compound, space group, case, lab value, method, remark, result
Bh CoPt, "P-6m2, hexagonal", at 4 GPa, CoPt (P4/mmm) at ambient pressure: volume 13.34 Å³/atom (diffraction), EAM (force field), -, atomic volume 12.5 Å³/atom
Na4Mg2SeS3, "Fmm2, orthorhombic", +1.5% uniaxial strain along [010], -, GGA-PBEsol, -, maximum first-shell bond length around magnesium 2.704 angstrom; mean lateral strain ε_lat -0.468 %
tetragonal LaOF, -, -, -, GGA-PBEsol, -, conduction-band effective mass 0.99 m₀
ordered HfS0.5Se1.5, "P-3m1, trigonal", -, "HfS0.5Se1.5 (alloy, P-3m1): band gap 1.35 eV (300 K, optical absorption edge)", HSE06@PBE, -, calculated electronic band gap 1.03 eV
Ta3BiN4O4, "Cm, monoclinic", -, -, PET-OMat-S (machine-learned potential), -, atomic volume 14.5 Å³/atom
InAlNSb, "P3m1, trigonal", +2% uniaxial strain along [0001], -, GGA-PBE, -, calculated electronic band gap 0.00 eV
AuCu3O2, "R-3m, rhombohedral", -, -, MACE-MPA-0 (machine-learned potential), -, atomic volume 14.3 Å³/atom
PtNi5Al2, "R-3m, rhombohedral", -, -, EAM (force field), without LO-TO splitting, highest Γ-point phonon frequency 321 cm⁻¹
ZrSe2, "P21/c, monoclinic", -, "ZrSe2 (1T, P-3m1): band gap 1.2 eV", GFN1-xTB (tight binding), -, calculated electronic band gap 0.56 eV
Ge2PBr, -, "2D sheet, -1% biaxial strain in its plane", -, GGA-PBEsol, -, E_strained − E_unstrained 1.184 meV per atom; avg. in-plane σ2D (tension > 0) -0.924 N/m
CuAu-ordered Ga0.5Al0.5N, -, -2% uniaxial strain along [001], -, HSE, -, calculated electronic band gap 4.21 eV
NaLaAg2Zn2, "Cm, monoclinic", -0.8% uniaxial strain along [010], -, GGA-PBEsol, -, density of states within about 0.2 eV of the Fermi energy 0.630 states/eV per atom; E_strained − E_unstrained 0.366 meV per atom; uniaxial stress σ (positive in tension) -0.505 GPa
TaSbO5, "P2/m, monoclinic", +0.8% biaxial strain in the (001) plane, -, GGA-PBE, -, E_strained − E_unstrained 1.943 meV per atom; ⟨σ∥⟩ (tension positive) 2.913 GPa
Ca3SiGe5, "R3, rhombohedral", -0.8% biaxial strain in the (0001) plane, -, PBE+D3(BJ), -, density of states within about 0.2 eV of the Fermi energy 0.117 states/eV per atom; E_strained − E_unstrained 1.094 meV per atom; ⟨σ∥⟩ (tension positive) -1.023 GPa
ZrNbCN, P4/mmm, "-1.5% uniaxial strain along [001], other dimensions held", -, CHGNet 0.3.0 (machine-learned potential), -, E_strained − E_unstrained 3.527 meV per atom; uniaxial stress σ (positive in tension) -6.930 GPa
Al8Te4Se3S, "P3m1, trigonal", on the lattice of Ga8Te4Se3S, -, r2SCAN+D3(BJ), -, mean distance to the closest neighbouring atom 2.525 angstrom; avg. NN distance at the Al site (4 neighbors) 2.545 angstrom
VW2MoSe8, "P-6m2, hexagonal", -, -, GGA-PBE, -, net spin moment 0.07 μ_B/atom
GaTaCl8, "P2, monoclinic", on the lattice of InTaCl8, -, PBEsol0, -, calculated lowest direct bandgap 4.669 eV
GeBiSbTe4, "R3m, rhombohedral", -, -, MACE-MPA-0 (machine-learned potential), -, lowest q = 0 optical phonon frequency ν_opt (minus sign if imaginary) 16.72 cm⁻¹
ordered Ta0.5Nb0.5N, "P-3m1, trigonal", -, -, GGA-PBEsol, -, formation energy per atom -1.32 eV atom⁻¹
2H-WSSe, P63mc, -2% biaxial strain in the (0001) plane, -, optB88-vdW, -, conduction-band effective mass 0.49 m₀
PbBi, "P4/mmm, tetragonal", -3% biaxial strain in the (110) plane, -, GGA-PBEsol, doubtful, E_strained − E_unstrained 4.599 meV per atom
SrBeS4, P21/c, -, -, PET-MAD-S 1.6 (machine-learned potential), doubtful: it relaxed to a cell whose proportions differ from the given one's by over 8%, lowest q = 0 optical phonon frequency ν_opt (minus sign if imaginary) -57.77 cm⁻¹
OsCoSb4, "P2/m, monoclinic", -, -, LDA, -, lattice parameter a 5.741 angstrom; b-axis length 3.243 angstrom; unit-cell edge length c 6.490 angstrom; ρ 10.12 g/cc; mean distance to the closest neighbouring atom 2.523 angstrom; lattice parameter β (conventional cell) 90.31 °
ordered In0.5Ga0.5S, "P3m1, trigonal", -, -, MACE-MPA-0+D3(BJ) (machine-learned potential), -, lowest q = 0 optical phonon frequency ν_opt (minus sign if imaginary) 22.99 cm⁻¹
ordered Si0.5Ge0.5, "I-4m2, tetragonal", -, -, LDA, -, density of states within about 0.2 eV of the Fermi energy 0.351 states/eV per atom; Fermi-surface average of vF 13.44 10⁵ m/s
hexagonal La2O3, -, "+3% biaxial strain in the (0001) plane, other dimensions held", -, GGA-PBEsol, -, E_strained − E_unstrained 27.60 meV per atom; ⟨σ∥⟩ (tension positive) 8.848 GPa
ZrSeTe, -, 2D sheet, -, r²SCAN, -, CBM depth below vacuum 4.86 eV
LaSnRuTiO6, "F-43m, cubic", -, -, SevenNet-0 (machine-learned potential), -, atomic volume 12.4 Å³/atom
Ge3SSeTe, "Cm, monoclinic", +4.5% shear strain between [010] and [001], -, GGA-PBE, -, mean distance to the closest neighbouring atom 2.606 angstrom; shortest S nearest-neighbour distance 2.504 angstrom; maximum first-shell bond length around sulfur 2.624 angstrom
Ga7AlP3As5, "Pm, monoclinic", -, -, GGA-PBEsol, -, atomic volume 21.7 Å³/atom
Bi4PO4Cl, "C2/m, monoclinic", -, -, MACE-MPA-0 (machine-learned potential), -, atomic volume 20.2 Å³/atom